{"compound": "MgS", "space_group": "R3m", "method": "PBEsol", "compression modulus [GPa]": 58, "experiment": "MgS (Fm-3m): bulk modulus = 78.9 GPa (powder, high-pressure equation of state)"}
{"compound": "Y3Pd2Ga", "space_group": "P4/mmm", "method": "rVV10", "near-Fermi-level density of states (DOS, window half-width ≈ 0.2 eV) [states/eV per atom]": 0.602}
{"compound": "RbBiCl3F", "space_group": "Cm", "method": "AM05", "calculated smallest direct gap [eV]": 3.158}
{"compound": "TlAlPAs", "space_group": "R3m", "method": "PET-OMAD-S (machine-learned potential)", "remark": "without LO-TO splitting", "top zone-centre optical mode [cm-1]": 402}
{"compound": "ScGe (scandium monogermanide)", "space_group": "Cmcm", "system": "+0.8% isotropic strain within the (001) plane", "method": "HSE06", "volume [Å^3/atom]": 19.2}
{"compound": "Cs2Ag2Cd2Te3Se", "space_group": "C2", "method": "optB88-vdW", "me* [mₑ]": 0.14}
{"compound": "BeCd2S3", "space_group": "I-4m2", "method": "r2SCAN", "elastic tensor component C33 [GPa]": 107.9, "elastic tensor component C44 [GPa]": 28.89, "Poisson's ratio from the Hill-averaged bulk and shear moduli": 0.344, "longitudinal sound speed in the polycrystalline material [km/s]": 4.907, "vt (polycrystal) [km/s]": 2.396, "Debye temperature (elastic) [K]": 289.1}
{"compound": "Lu2Hf2O7", "space_group": "C2/m", "method": "r2SCAN+D3(BJ)-ATM", "lowest zone-center optical phonon frequency (negative if imaginary) [cm-1]": 55.51, "mean electronic dielectric constant ε∞": 3.502, "n∞ (orientational average)": 1.871}